* ordered CdSe0.5Te0.5 [No. 160], -2% biaxial strain parallel to (0001): PBE+D3(BJ) lowest Γ-point phonon frequency excluding acoustic modes (imaginary reported as negative) 26.17 cm⁻¹
* molybdenum(IV) telluride, ultrathin sheet, biaxially strained in plane by +1.5%: BLYP average DOS within approximately ±0.2 eV of the Fermi level 0.211 states/eV per atom, E_strained − E_unstrained 4.741 meV/atom, mean in-plane 2D stress (positive = tensile) 1.382 N/m
* ZrTiS4 [P-3m1], +5.4% shear strain between [0001] and [1-100]: MACE-MPA-0+D3(BJ) (machine-learned potential) lowest Γ-point phonon frequency excluding acoustic modes (imaginary reported as negative) 24.16 cm⁻¹
* Co2Pt3Si10 [I4/mmm]: SevenNet-l3i5 (machine-learned potential) average volume per atom 14.6 Å3/atom
* ScNbB4 [P6/mmm]: LDA average volume per atom 9.1 Å3/atom
* double perovskite Ba2LiO6Re [No. 225]: PBEsol average volume per atom 13.1 Å3/atom
* spinel LiO4V2: r2SCAN average volume per atom 10.0 Å3/atom [measured: volume = 10.00 Å³/atom (295 K, diffraction)]
* magnesium titanium cobalt carbide (MgTiCo6C2) [No. 123], [100] axis strained uniaxially by -1%: PBEsol lattice parameter c 7.476 Å, mass per unit volume 7.317 g/cm3, nearest-neighbor distance averaged over all atoms 1.998 Å, shortest center-to-vertex distance in the Ti coordination polyhedron 2.540 Å, d_max from Ti to its first coordination shell 2.613 Å, average Poisson strain 0.240 %
* K2NiF4-type dipotassium manganese tetrafluoride, [110] axis strained uniaxially by +0.75%: PBEsol maximum atom-resolved spin moment 4.378 μB, E_strained − E_unstrained 0.088 meV/atom, uniaxial stress σ (positive in tension) 0.318 GPa [measured: unstrained K2MnF4 (K2NiF4 type, I4/mmm): ordered moment = 4.54 μB (single crystal, for Mn, 4.2 K, neutron scattering)]
* Hg-1223 (Ba2Ca2Cu3HgO8), +1.5% biaxial strain parallel to (100): PBEsol lattice parameter c 16.20 Å, mass per unit volume 6.038 g/cm3, nearest-neighbor distance averaged over all atoms 2.102 Å, shortest center-to-vertex distance in the Ba coordination polyhedron 2.724 Å, d_max from Ba to its first coordination shell 2.903 Å, ε⊥ (normal to the (100) plane) -0.913 % [measured: unstrained Ba2Ca2Cu3HgO8 (P4/mmm): a = 3.85, c = 15.784 Å (oxygen content 8+δ)]
* lithium orthotitanate [No. 63], +1% strain along [001], no Poisson relaxation: GLLB-SC (remark: doubtful) hole effective mass mh* harmonically averaged over directions 2.548 m_0
* As2N2Zn4Zr [No. 123]: MACE-MPA-0 (machine-learned potential) (remark: doubtful: the cell is unstable against strain in DFT) elastic tensor component C44 37.78 GPa
* NbWMo [Fmm2], +3.6% biaxial strain in the (001) plane: PBEsol a-axis lattice constant 3.289 Å, cell length b 4.675 Å, lattice parameter c 13.04 Å, mass per unit volume 12.35 g/cm3, nearest-neighbor distance averaged over all atoms 2.693 Å, shortest center-to-vertex distance in the Nb coordination polyhedron 2.749 Å
* palladium nickel silicide (PdNi2Si3) [No. 99], [100] axis strained uniaxially by +1%: LDA lattice parameter c 14.34 Å, mass per unit volume 7.069 g/cm3, nearest-neighbor distance averaged over all atoms 2.315 Å, shortest center-to-vertex distance in the Pd coordination polyhedron 2.400 Å, d_max from Pd to its first coordination shell 2.760 Å, average Poisson strain -0.479 %
* β-stannous sulfide [No. 63]: HSE06@PBE (remark: doubtful) calculated minimum direct band gap 1.391 eV [measured: SnS (orthorhombic layered Pmcn, Pnma): smallest direct gap = 1.29 eV (300 K, polarised photoluminescence)]
* aluminum hafnium niobium oxide (AlHf2NbO8) [No. 35]: PBEsol E_form -3.24 eV atom⁻¹